First-principles data

zinc-blende GaP (F-43m), on the r2SCAN structure by AFQMC (remark: in a supercell of 8 atoms, carried to the infinite crystal by the RPA) => cell volume per atom 20.1 A^3/atom; vs experiment: volume = 20.24 Å³/atom (diffraction)
eitelite Na2Mg(CO3)2 by vdW-DF2 => calculated electronic band gap 4.43 eV
cubic Mn1 Pd1 (Pm-3m) by r2SCAN0 => E_f -0.75 eV/atom
spinel nickel(II) chromite (Fd-3m) by PBE0 => cell volume per atom 10.2 A^3/atom; vs experiment: volume = 10.24 Å³/atom (302 K, diffraction)
Ba5(BO3)3F (Pnma) by vdW-DF3-opt2 => calculated minimum direct band gap 4.06 eV; vs experiment: optical gap = 5.3 eV (orthorhombic, Sr5(BO3)3F type, single crystal, 300 K, optical absorption)
KCu3S2 (C2/m) by AM05 => a 14.382 Å, lattice constant b 3.831 Å, lattice parameter c 8.231 Å, beta 113.04 deg; vs experiment: a = 14.773, b = 3.946, c = 8.182 Å (single crystal, X-ray diffraction, on the paper's own axes)
dhcp lanthanum metal (P63/mmc) by r2SCAN+D4 => compression modulus 23 GPa; vs experiment: bulk modulus = 24.3 GPa (300 K)
GaBr3 (P21/c) by revPBE (remark: it relaxed far from the starting structure) => E_f -0.89 eV/atom; vs experiment: GaBr3 (phase not stated): formation enthalpy = -92.4 kcal/mol (298 K)
cubic thallium vanadium sulfide (I-43m) by OFR2 => cell volume per atom 26.3 A^3/atom; vs experiment: volume = 26.41 Å³/atom (diffraction)
La3S4 (I-43d) by LDA => net magnetic moment μ 0.00 μB/atom
rock-salt EuTe (Fm-3m) by r2SCAN0 => compression modulus 36 GPa; vs experiment: bulk modulus = 40 GPa (298 K)
zinc-blende CdTe (F-43m) by r2SCAN+D3 => stiffness matrix element C33 53.0 GPa, stiffness matrix element C44 19.8 GPa, stiffness matrix element C66 19.8 GPa; vs experiment: C44 = 19.94 GPa (zincblende, 298 K)
RuO2 (Pa-3) by r²SCAN => cell volume per atom 9.5 A^3/atom; vs experiment: RuO2 (P42/mnm): volume = 10.46 Å³/atom (diffraction)
LaCuOS (P4/nmm) by BEEF-vdW => a 4.023 Å, lattice parameter c 8.599 Å; vs experiment: a = 3.993, c = 8.553 Å (ZrCuSiAs type)
skutterudite cobalt triantimonide by PBE+D3 => a 9.002 Å; vs experiment: a = 9.039 Å
Heusler Co2FeGe (Fm-3m) by r²SCAN => E_f -0.21 eV/atom; vs experiment: formation enthalpy = -46 kJ/mol (give or take 0.022, at 298 K, by direct synthesis calorimetry)
monoclinic niobium(V) fluoride (C2/m) by optB86b-vdW => cell volume per atom 14.2 A^3/atom; vs experiment: volume = 14.72 Å³/atom (diffraction)
monoclinic hexavanadium tridecaoxide (C2/m) by r2SCANh => aggregate shear modulus 76.4 GPa, polycrystalline Young's modulus E 201 GPa, polycrystalline Poisson's ratio ν 0.316, stiffness matrix element C11 317 GPa, stiffness matrix element C12 147 GPa, stiffness matrix element C13 96.6 GPa
cadmium silicon diphosphide chalcopyrite, r²SCAN-relaxed geometry by CAM-B3LYP => calculated minimum direct band gap 4.67 eV; vs experiment: smallest direct gap = 2.75 eV (chalcopyrite, 300 K, A, B, C transitions unresolved, electroreflectance)
orthorhombic K1 O6 Te2 Y1 (Pnma) by r2SCANh => E_f -2.03 eV/atom
monoclinic Ag2 Ge1 In2 Se6 (Cc) by LDA => calculated electronic band gap 0.20 eV; vs experiment: optical gap = 1.55 eV (single crystal, 300 K, at fixed absorption level 300 cm-1, optical transmission)
magnesium monoxide by B3LYP => compression modulus 162 GPa; vs experiment: bulk modulus = 162.8 GPa (single crystal, adiabatic, ultrasonic)
NaI (Fm-3m) by rev-vdW-DF2 => cell volume per atom 33.4 A^3/atom; vs experiment: volume = 33.90 Å³/atom (diffraction)
caesium silver antimony chloride double perovskite by rVV10 => a 10.724 Å; vs experiment: a = 10.701 Å (powder X-ray diffraction)